Calculations on LuGa2AlO6 (space group Cm) with PBE (remark: doubtful) yield a hole mass (harmonic mean over directions) of 2.857 m_e.

Calculations on B2 LaZn with PBE yield an elastic Debye temperature of 222.4 K.

Calculations on rhombohedral ordered Cd0.5Zn0.5Se0.5Te0.5 (space group R3m) with PBEsol yield a volume of 28.1 Å³/atom.

With rVV10, we obtain for h-BN (uniaxial strain ∥ [1-100]: -0.75%) a mean transverse strain of 0.059 %.

Calculations on orthorhombic WCrO4 (space group Cmmm) (uniaxial strain ∥ [001]: +1%) with PBE yield a lattice constant a of 6.551 Å, a lattice constant b of 6.780 Å, a lattice constant c of 2.909 Å, a density of 7.708 g/cm³, a mean distance to the nearest neighbour of 1.958 Å and a shortest distance from O to its first shell of neighbours of 1.929 Å.

With PET-OMat-S (machine-learned potential), we obtain for monoclinic IrCoSi2 (space group P2_1) (uniaxial strain ∥ [100]: -1%) an energy relative to the unstrained cell of 0.687 meV/atom and a uniaxial stress, positive in tension of -1.829 GPa.

With r2SCAN, we obtain for hexagonal LaCl3 (space group P6_3/m) a calculated smallest direct gap of 4.509 eV. In the lab, it shows an optical gap of 6.53 eV (10 K, luminescence excitation spectrum).

Calculations on trigonal Ga3As2P (space group P3m1) (in the unit cell of In3As2P) with PBEsol yield a mean distance to the nearest neighbour of 2.580 Å and a mean distance from the Ga site to its 4 nearest neighbours of 2.607 Å.